Q: What does LAK give for β-quartz germanium(IV) oxide?
A: The calculated minimum direct band gap is 4.084 eV.
Measurements on GeO2 (rutile, P42/mnm) find a band gap of 4.68 eV.

Q: What does HSE06@PBE give for ordered Ge0.5Si0.5O2 (C2, no. 5) (biaxially strained by -0.8% in the (001) plane)?
A: The calculated minimum direct band gap is 6.481 eV.

Q: What does HSE06+D3(BJ) give for a 2D form of Sn3GeSSe7 (in-plane ε_xx = ε_yy = +2%)?
A: The calculated minimum direct band gap is 1.329 eV.

Q: What does LDA give for a 2D form of ordered MoSe0.5S1.5 (in-plane ε_xx = ε_yy = -0.8%)?
A: The calculated minimum direct band gap is 1.779 eV.

Task: estimate the PBE0@PBE result for ordered In0.25Al0.75N (P3m1, no. 156).
Answer: calculated minimum direct band gap 3.004 eV

Q: What does MS2 give for Y3LuO6 (R3) (+1.2% biaxial strain in the (0001) plane)?
A: The calculated minimum direct band gap is 4.407 eV.

Q: What does PBE0 give for w-indium mononitride?
A: The calculated minimum direct band gap is 1.212 eV.
When it is measured, the band gap is 0.7 eV (approximate).

Q: What does HSE06@PBE give for a 2D form of diarsenic triselenide (-0.8% uniaxial strain along the shortest lattice vector)?
A: The calculated minimum direct band gap is 2.375 eV.

Task: estimate the HSE06 result for CuAuRe2O8 (I-4, no. 82).
Answer: calculated minimum direct band gap 2.021 eV

Q: What does LDA give for lead metagermanate (Cm, no. 8) (uniaxial [100] strain of -2%) (remark: doubtful: the gap is so narrow that the bands may be crossed or inverted)?
A: The calculated minimum direct band gap is 0.595 eV.

Q: What does SCAN give for a 2D form of Hf2SnS5Se?
A: The calculated minimum direct band gap is 1.585 eV.

Q: What does HSE06 give for ordered Ge0.125Si0.875 (Pmm2, no. 25)?
A: The calculated minimum direct band gap is 1.235 eV.

Task: estimate the vdW-DF result for ordered SnS1.5Se0.5 (Imm2, no. 44) (uniaxial [100] strain of +2.4%).
Answer: calculated minimum direct band gap 0.926 eV

Q: What does HSE06@PBE give for zinc-blende ZnS ([110]–[001] shear strain: +4.5%)?
A: The calculated minimum direct band gap is 3.235 eV.
In experiments on unstrained ZnS (zincblende, F-43m), the band gap is 3.68 eV (300 K).

Q: What does PW91 give for ordered Hf0.25Ti0.75O2 (Pmmm, no. 47)?
A: The calculated minimum direct band gap is 1.797 eV.

Q: What does LAK give for α-SnSe (Pnma) (+1% uniaxial strain along [100]) (remark: doubtful: the k-points may have missed a band edge, or a crossing of bands)?
A: The calculated minimum direct band gap is 1.415 eV.
Experimentally, unstrained SnSe (orthorhombic, Pnma) has a smallest direct gap of 1.2 eV (300 K).

Q: What does LDA (VWN) give for elpasolite Cs2LiLaCl6 (Fm-3m) (at 1.5 GPa)?
A: The calculated minimum direct band gap is 4.510 eV.

Q: What does TPSS give for AgCuGa2Se4 (I-4, no. 82) (biaxially strained by +2% in the (001) plane)?
A: The calculated minimum direct band gap is 0.218 eV.

Task: estimate the r2SCAN result for Ba2ZrPbO6 (P4/mmm) (+1% biaxial strain in the (110) plane, other dimensions held).
Answer: calculated minimum direct band gap 1.734 eV

Q: What does B3LYP give for CaCl2-type CaBr2 (Pnnm) (+2.4% biaxial strain in the (100) plane, other dimensions held)?
A: The calculated minimum direct band gap is 6.212 eV.

Q: What does HSE06 give for PbBr2 (Cmce) (+1% biaxial strain in the (001) plane)?
A: The calculated minimum direct band gap is 3.463 eV.
In experiments on unstrained PbBr2 (Pnma), the band gap is 4.1 eV (8 K, two-photon excitation spectroscopy).

Task: estimate the PBE result for LaYO3 (P3m1) (-1% biaxial strain in the (10-10) plane).
Answer: calculated minimum direct band gap 4.412 eV

Task: estimate the PBE result for Sn3In2O6 (I4/mmm, no. 139) (lattice parameters set to Pb3In2O6 values).
Answer: calculated minimum direct band gap 0.280 eV

Q: What does GW (G₀W₀@LDA) give for CdZnSSe (P3m1, no. 156) (uniaxial [0001] strain of +3.6%)?
A: The calculated minimum direct band gap is 0.947 eV.
As measured, Cd0.5Zn0.5S0.5Se0.5 (wurtzite, P63mc) has a band gap of 2.43 eV (film, 300 K, optical transmission).

Task: estimate the HSE06 result for chalcopyrite CuAlSe2 (I-42d).
Answer: calculated minimum direct band gap 2.255 eV
Experiment gives CuAlSe2 (I-42d) a band gap of 2.6 eV.

Task: estimate the PBE+D3(BJ) result for a 2D form of ordered GaSe0.5S0.5 (uniaxially strained by +2% along a shortest lattice vector, transverse dimensions unchanged).
Answer: calculated minimum direct band gap 2.064 eV

Q: What does r2SCAN give for monoclinic HfO2 (P21/c) (+1% biaxial strain in the (010) plane)?
A: The calculated minimum direct band gap is 4.627 eV.
In experiments on unstrained HfO2 (monoclinic, P21/c), the smallest direct gap is 5.61 eV (powder, 300 K, diffuse reflectance).

Task: estimate the PBEsol result for RbAu3PI (P3m1) (+1.5% shear strain between [11-20] and [0001]) (remark: doubtful: the gap is so narrow that the bands may be crossed or inverted).
Answer: calculated minimum direct band gap 0.486 eV

Q: What does HSE06 give for cinnabar-type mercury(II) selenide?
A: The calculated minimum direct band gap is 1.319 eV.
When HgSe (F-43m) is measured, the band gap is 0.0 eV (zero-gap material).

Q: What does HSE06@PBE give for YGaAlN3 (Cm, no. 8)?
A: The calculated minimum direct band gap is 3.836 eV.

Q: What does HSE06@PBE give for In2GaAl3N6 (P3m1, no. 156) (at p = 10 GPa)?
A: The calculated minimum direct band gap is 2.300 eV.

Task: estimate the GW (G₀W₀@PBE) result for Na2Sn2O3 (R-3m, no. 166).
Answer: calculated minimum direct band gap 2.310 eV